Task: estimate the HSE12+SOC result for NbAu in P2$_{1}$/m.
Answer: volume 17 Å³ per atom

Q: What does PBEsol give for BaCO$_{3}$ in Imm2?
A: The energy of formation is -2.3 eV per atom.
In experiments on BaCO3 (Pnma), the formation enthalpy is -1218 kJ/mol, or -2.525 eV/atom (298 K).

Task: estimate the PET-MAD-S 1.6 (machine-learned potential) result for CaInAlCl$_{4}$F$_{2}$ in C2.
Answer: volume 25 Å³ per atom

Task: estimate the r2SCAN result for VSiGe in P3$_{2}$12.
Answer: calculated band gap 0.0 eV

Q: What does PBEsol give for CsBrF$_{2}$ in P6$_{3}$/mmc?
A: The volume is 31 Å³ per atom.

Q: What does GFN1-xTB (tight binding) give for ordered In$_{0.8}$Al$_{0.2}$P in R3m?
A: The bulk modulus is 68 GPa.

Q: What does vdW-DF-C09 give for BaTiS3 in R-3c?
A: The volume is 22 Å³ per atom.
As measured, BaTiS3 (P63/mmc) has a volume of 22.92 Å³/atom (diffraction).

Task: estimate the PBEsol result for ordered NaSe$_{0.25}$S$_{0.75}$ in P3m1 (remark: doubtful).
Answer: static permittivity 8

Task: estimate the SCAN result for Zr$_{2}$Mo$_{2}$CN$_{3}$ in Cmmm (remark: doubtful: it includes the strain energy of another functional's geometry).
Answer: energy of formation -0.9 eV per atom

Q: What does PBEsol give for CsLi$_{2}$Sb in R-3m (remark: doubtful)?
A: The static permittivity is 14.

Task: estimate the r2SCAN result for AgCNS in Pnnm (remark: without LO-TO splitting).
Answer: top optical phonon 2204 cm⁻¹
Measurements on AgCNS (C2/c) find a highest zone-centre phonon of 2150 cm⁻¹ (powder, Raman).

Task: estimate the HSE06 result for ordered VMo$_{0.75}$W$_{0.25}$ in Fmmm.
Answer: lowest optical phonon at the zone centre (negative if imaginary) 156.5 cm⁻¹

Task: estimate the r²SCANh result for ordered Sn$_{0.125}$Ge$_{0.125}$Si$_{0.75}$ in P-42m (+2.4% biaxial strain in the (001) plane).
Answer: calculated smallest direct gap 0.772 eV

Task: estimate the PBEsol result for ZrCuGa in F-43m.
Answer: Poisson's ratio (Hill average) 0.279, longitudinal speed of sound in a polycrystal 5.419 km/s, transverse speed of sound in a polycrystal 3.002 km/s and elastic Debye temperature 385.4 K

Q: What does r2SCAN give for Heusler MnCo$_{2}$Ge (-3% biaxial strain in the (001) plane)?
A: The density is 9.097 g/cm³, the mean distance to the nearest neighbour is 2.444 Å, the shortest distance from Co to its first shell of neighbours is 2.444 Å, the longest distance from Co to its first shell of neighbours is 2.444 Å and the strain normal to the (001) plane is 3.647 %.

Task: estimate the MACE-MPA-0 (machine-learned potential) result for Lu$_{3}$CuO$_{6}$ in P-1.
Answer: energy of formation -3.0 eV per atom